## monoclinic ordered Sb$_2$Se$_{1.5}$Te$_{1.5}$ (010) surface (space group C2/m), 4.2 Å thick film
GGA-PBE results
surface energy: 0.11 J/m²

## La4MgOS6 (space group P63mc), neutral S vacancy (5-fold site), 24-atom cell, from the pure elements
r²SCAN results
ΔE$_f$: 4.46 eV

## wurtzite AlN (10-10) surface (space group P6$_3$mc), 16.2 Å thick film
GGA-PBEsol results
ionization potential (IP): 5.72 eV
experiment: AlN (P63mc): ionisation energy 9.5 eV (air-exposed epitaxial film, unchanged after sputter and anneal, synchrotron ARUPS)

## rhombohedral AgNO$_3$ (space group R3c), Cd-on-Ag substitution ($\mathrm{Cd_{Ag}}$), 25% Cd-doped
r²SCAN results
remark: doubtful
total spin magnetic moment of the cell: 0.370 Bohr magnetons
largest atomic spin magnetic moment: 0.091 Bohr magnetons

## cubic Na$_6$CdBr$_8$ (space group Fm-3m)
r2SCAN+D3(BJ) results
⟨ε$_∞$⟩: 2.840

## Li3PSe4 (space group I-42m)
r²SCAN results
total (electronic + ionic) dielectric constant: 7.3

## trigonal MgGeNSb (space group P3m1), neutral Ge self-interstitial ($\mathrm{Ge_{i}}$), 36-atom supercell, elemental reference states
LDA results
remark: doubtful: it includes the strain energy of another functional's geometry
ΔE$_f$: 0.58 eV

## trigonal MgCd$_2$SeTe$_2$ (11-20) surface (space group P3m1), 6.7 Å thick film
PBEsol+D3 results
calculated minimum direct energy gap: 1.820 eV

## TiNbSi4 (space group F222), (110) surface, 8.3 Å film
GGA-PBE results
mean density of states in a window of roughly ±0.2 eV centred on E$_F$: 0.469 states/eV per atom

## cubic Li (space group Im-3m), neutral Li self-interstitial ($\mathrm{Li_{i}}$), 54-atom supercell, elemental reference states
GGA-PBEsol results
ΔE$_f$: 0.55 eV

## moganite (SiO$_2$) (space group C2/c), (001) face, 10.3 Å thick film
HSE06@PBE results
calculated minimum direct energy gap: 3.966 eV
experiment: bulk SiO2 (P42/mnm): optical gap 8.75 eV (single crystal, 290 K, optical absorption threshold)

## monoclinic Nb$_2$WMo$_2$ (space group C2/m)
PET-MAD-S 1.6 (machine-learned potential) results
frequency of the lowest Γ-point optical mode (negative values denote imaginary frequencies): 119.5 cm⁻¹